First-principles data

rhombohedral Tl2BrCl in R-3m, no. 166; r²SCAN; calculated smallest direct gap: 2.59 eV
AgUVO6 in P21/c; r²SCAN+U; atomic volume: 14.6 Å³/atom; vs observed: volume = 14.01 Å³/atom (diffraction)
monoclinic CuFeO(AsO4) in C2/c, no. 15; r²SCAN; maximum altermagnetic spin splitting: 0.32 eV; average AM spin splitting: 0.078 eV; energy of the lowest non-altermagnetic order relative to the lowest altermagnetic order: 13.4 meV per magnetic atom
tetragonal HfZrO4 in I-4m2, no. 119; DD-RSH-CAM with spin-orbit coupling; calculated band gap: 7.23 eV
monoclinic Y4RhSi3 in C2/m, no. 12; r²SCAN; formation energy: -0.83 eV per atom
rhombohedral CuMgScS3 in R3m, no. 160; HSE; magnetization M: 0.00 Bohr magnetons per atom
monoclinic MnB3 in C2/m, no. 12, no spin; r²SCAN; formation energy: -0.24 eV per atom
rhombohedral TlBa2PaO6 in R-3, no. 148; HSE; calculated smallest direct gap: 4.17 eV
AgBr in P-3m1, no spin; HSE; formation energy: -0.43 eV per atom; vs observed: AgBr (Fm-3m): formation enthalpy = -100.4 kJ/mol (298.15 K)
orthorhombic BaPbTc2O6 in Pmc21, no. 26; r²SCAN; maximum local moment m_max: 1.49 Bohr magnetons; saturation magnetic polarisation J_s: 0.00 T; ferromagnetic stabilization energy relative to the lowest competing magnetic order: -381.4 meV per magnetic atom
orthorhombic ZnBe3O4 in Pmn21, no. 31; HSE; atomic volume: 7.9 Å³/atom
tetragonal NaLaTiO4 in P4/nmm, no. 129; HSE; formation energy: -3.09 eV per atom
tetragonal Li9SbAs2 in I4/mmm, no. 139; HSE; calculated smallest direct gap: 1.87 eV; density: 3.05 g/cm3; energy relative to competing phases: 24 meV per atom
rhombohedral YCrAs2 in R-3m, no. 166; GGA-PBE; density: 6.00 g/cm3; energy relative to competing phases: 106 meV per atom; atomization energy per atom: 4.34 eV per atom; total density of states (TDOS) at E_F: 0.18 per eV per atom
LiSrVO4 in P21; r²SCAN+rVV10; calculated band gap: 3.96 eV
trigonal NiMnFeF6 in P312, no. 149; r²SCAN+U; atomic volume: 11.8 Å³/atom